Simulation summary

Cs2Ba3(P2O7)2 (P212121); revTPSS; volume per atom 18.0 Å³ per atom [lab value: volume 17.60 Å³/atom (296 K, diffraction)]